First-principles data

* RbLaAu4O8 [I-4], neutral Au interstitial, 28-atom cell: DFT (PBEsol) largest shift of a host atom 0.835 Å
* TaNbC [P3m1], (11-20) surface, 6.2 Å film: DFT (PBEsol) density of states within about 0.2 eV of the Fermi level 0.919 states/eV per atom
* W3Ge2Si4 [Fmm2], neutral Ge-on-Si antisite (next to 5 Si and 5 W), 27-atom cell: DFT (PBEsol) density of states within about 0.4 eV of the Fermi level 0.177 states/eV per atom
* IrPtSi$_2$ [Pmn2$_1$], (100)-oriented surface, 7.1 Å thick film: DFT (PBEsol) mean distance to the nearest neighbour 2.348 Å, distance between the film's outermost nuclei 5.242 Å, shortest distance between two atoms 2.307 Å
* Si$_2$CN$_4$ [Aea2], (100)-oriented surface, 13.8 Å thick film: DFT (PBEsol) electron affinity 2.90 eV
* ScAgP$_2$S$_6$ [P$\bar{3}$1c]: DFT-LDA hole mass (harmonic mean over directions) 1.398 m_e
* Pb2SSe [P4/nmm], neutral S-on-Se antisite, 32-atom cell, from the pure elements: DFT (PBEsol) formation energy -0.03 eV
* TiO$_2$(B), (110)-oriented surface, 10.6 Å thick film: DFT-LDA electron affinity 4.80 eV [measured: TiO2 (phase not stated): electron affinity = 4.8 eV (single crystal, (110) face, derived from measured work function minus bulk Fermi level depth, UPS and conductivity)]
* Mg$_5$Se$_2$Te$_3$ [C2/m], (100)-oriented surface, 9.2 Å thick film: DFT (r2SCAN) ionization potential 5.43 eV
* PbSi$_3$Ge$_4$ [Amm2], lead-site bismuth, site fraction 1/4: DFT (PBE) lattice constant a 4.098 Å, lattice constant b 8.277 Å, lattice constant c 11.66 Å, mean distance from the doped site to its 4 nearest neighbours 2.720 Å, change in volume per atom 1.048 %
* Na$_2$ZnTaO$_4$ [P$\bar{6}$m2], oxygen-site nitrogen (next to 3 Ta), 6.25% N doping: DFT (PBE) (remark: doubtful) density of states within about 0.4 eV of the Fermi level 0.127 states/eV per atom
* NbW$_2$Mo$_3$ [Amm2], (010)-oriented surface, 6.8 Å thick film: DFT (PBE) work function 4.67 eV
* YOI, oxygen-site chlorine in a sheet, site fraction 1/8: DFT (PBE) (remark: doubtful) net spin moment of the cell 0.017 μB, largest spin moment on one atom 0.001 μB
* B2 RuTi [Pm-3m]: DFT (r2SCAN) lattice constant a 3.070 Å, density 8.549 g/cm³, mean distance to the nearest neighbour 2.659 Å, shortest distance between two atoms 2.659 Å [measured: a = 3.067 Å (B2)]
* InAlN$_2$ [R$\bar{3}$m], (11$\bar{2}$0)-oriented surface, 7.7 Å thick film: DFT-LDA (remark: doubtful: it includes the strain energy of another functional's geometry) surface energy 2.16 J/m2
* Rb2PtI6 [Fm-3m]: DFT (PBEsol) lattice constant a 11.14 Å, density 5.411 g/cm³, mean distance to the nearest neighbour 2.953 Å, mean distance from Rb to its 12 nearest neighbours 3.942 Å [measured: a = 11.217 Å (diffraction)]
* GeSe, two-dimensional crystal: DFT (PBEsol) ionization potential 4.28 eV
* Ba$_2$Sn [Pnma], tin-site indium, site fraction 1/8: DFT (PBEsol) lattice constant a 8.188 Å, lattice constant b 5.639 Å, lattice constant c 10.65 Å, mean distance from the doped site to its 9 nearest neighbours 3.683 Å, change in volume per atom -1.371 %
* W$_2$Se$_3$S [Cm], two-dimensional crystal, 1-layer: optB88-vdW hole mass (harmonic mean over directions) 0.464 m_e
* Li$_3$AlGa$_2$O$_6$ [C2/m]: revPBE formation energy -2.05 eV/atom
* CuTe, tellurium-site selenium in a sheet, site fraction 1/16: r²SCAN+D4 density of states within about 0.4 eV of the Fermi level 0.356 states/eV per atom
* In$_2$GaAlP$_4$ [P$\bar{4}$2m], neutral gallium monovacancy, 32-atom supercell: DFT (PBE) mean outward shift of the defect site's first shell of neighbours -0.048 Å, largest shift of a host atom 0.082 Å
* IrGe [Pnma], (010)-oriented surface, 7.1 Å thick film: DFT (r2SCAN) mean distance to the nearest neighbour 2.416 Å, distance between the film's outermost nuclei 5.402 Å, shortest distance between two atoms 2.402 Å
* PbGeCSi [R3m]: DFT (PBEsol) lattice constant a 3.819 Å, lattice constant c 18.71 Å